Calculated properties

mBJ gives Ag2MgGeS4 (Ama2) a calculated band gap of 1.62 eV.

HSE06@PBE gives In3GaO6 (R3) (under +2.4% shear between [0001] and [11-20]) a calculated band gap of 2.61 eV.

PBE gives Si2CGe (Cm) (+2% biaxial strain in the (010) plane) a calculated band gap of 0.00 eV.

GW (G0W0@PBE) predicts that 2H-WTe2 (P63/mmc) has a calculated band gap of 1.15 eV. Measurements on WTe2 (Pmn21) find a band gap of 0.07 eV (nanostructure, 1 layer, micro-focus laser ARPES at 30-40 K).

PBE predicts that WMoN2Br2 (P-6m2) (external pressure of 5 GPa) has a calculated band gap of 0.00 eV.

HSE06@PBE gives GaAl2N3 (Immm) (-0.8% strain applied along the [100] axis) a calculated band gap of 3.97 eV. Measurements on GaAl2N3 (alloy, P63mc) find a band gap of 4.87 eV (film, optical transmittance and reflectance).

HSE06 gives alpha-PbO2-type tin dioxide a calculated band gap of 3.07 eV. Experiment gives SnO2 (Pbcn) a band gap of 3.74 eV (film, optical transmission).

LDA predicts that ZrCuPb2 (P4/nmm) ((001) plane strained biaxially by +3.6%, remaining dimensions unchanged) has a calculated band gap of 0.00 eV.

HSE06 predicts that InGaAs2 (Cm) (Cm-ordered, unlike-pair fraction 61%) has a calculated band gap of 0.70 eV. In the lab, Ga0.5In0.5As (alloy, F-43m) shows a band gap of 0.72 eV (polycrystal, 300 K, direct, n = 5e16 to 2.5e18 cm-3, photoconductivity).

LDA predicts that NbSn3S8 (Pm) has a calculated band gap of 0.00 eV.

WC gives SnSi4 (Cm) (under biaxial strain of +1% in the (010) plane) a calculated band gap of 0.15 eV.

PBE predicts that barium titanate (Amm2) (under biaxial strain of -0.8% in the (001) plane) has a calculated band gap of 2.38 eV. When unstrained BaTiO3 (perovskite, P4mm) is measured, the band gap is 3.3 eV (approximate).

SCAN gives CsCl-type silver fluoride (under biaxial strain of -2% in the (001) plane) a calculated band gap of 0.00 eV. Experimentally, unstrained AgF (Fm-3m) has a band gap of 2.8 eV (4.8 K).

LDA gives Sn4GeSeTe4 (R3m) ((0001) plane strained biaxially by +2.4%, remaining dimensions unchanged) a calculated band gap of 0.26 eV.

PBE0 gives KScTi2O6 (I-42m) a calculated band gap of 4.25 eV.

HSEsol predicts that a freestanding sheet of Ti3SnS8 has a calculated band gap of 0.46 eV.

r2SCAN gives Ta2RuNiSi2 (R-3m) (remark: doubtful: so small a gap may close between the k-points) a calculated band gap of 0.07 eV.

PW91 predicts that Ni2Cu5 (C2/m) has a calculated band gap of 0.00 eV.

GFN1-xTB (tight binding) predicts that Si5CGe4 (R3m) (under biaxial strain of +1% in the (0001) plane) has a calculated band gap of 0.00 eV.

HSE06@PBE gives Al2TeSe (P3m1) a calculated band gap of 1.64 eV.

r2SCAN predicts that ScGa3N4 (Pm) has a calculated band gap of 2.63 eV.

GW (G0W0@PBE) gives MgZnSn2O6 (R3) a calculated band gap of 3.04 eV.

r²SCAN+rVV10 predicts that In2BiF (P4/nmm) ((001) plane strained biaxially by -2.4%, remaining dimensions unchanged) has a calculated band gap of 0.00 eV.

PBE predicts that PbBiO2Cl (Cmcm) (-3% biaxial strain in the (100) plane, other dimensions held) has a calculated band gap of 1.93 eV. Experimentally, PbBiO2Cl (Cmcm) has an optical gap of 2.45 eV (at an unstated temperature, by diffuse reflectance, on a powder).

GLLB-SC gives Ba2Sb2O5 (P21/c) (under biaxial strain of +2% in the (001) plane) a calculated band gap of 3.25 eV.

PBE predicts that In2GaAlO6 (R3) (+1% strain applied along the [0001] axis) has a calculated band gap of 1.92 eV.

WC predicts that rutile (titanium dioxide) ((001) plane strained biaxially by +1%, remaining dimensions unchanged) has a calculated band gap of 1.85 eV. Experiment gives unstrained TiO2 (rutile, P42/mnm) a band gap of 3.0 eV (direct).

r2SCAN gives tetragonal calcium titanate (I4/mcm) (-3% strain applied along the [110] axis) a calculated band gap of 2.71 eV. Experimentally, unstrained CaTiO3 (Pnma) has a band gap of 3.4 eV (ceramic, approximate).

PBE predicts that Fe2PtPdNi8 (P2/m) (+2% biaxial strain in the (001) plane) has a calculated band gap of 0.00 eV.

PBE+SOC gives W2GeSi3 (Amm2) (+3% biaxial strain in the (100) plane) a calculated band gap of 0.00 eV.

GW (G0W0@PBE) predicts that lanthanum yttrium oxide (P3m1) has a calculated band gap of 5.64 eV.

vdW-DF-cx predicts that Li4PCl (R-3m) (under biaxial strain of -3% in the (0001) plane) has a calculated band gap of 0.60 eV.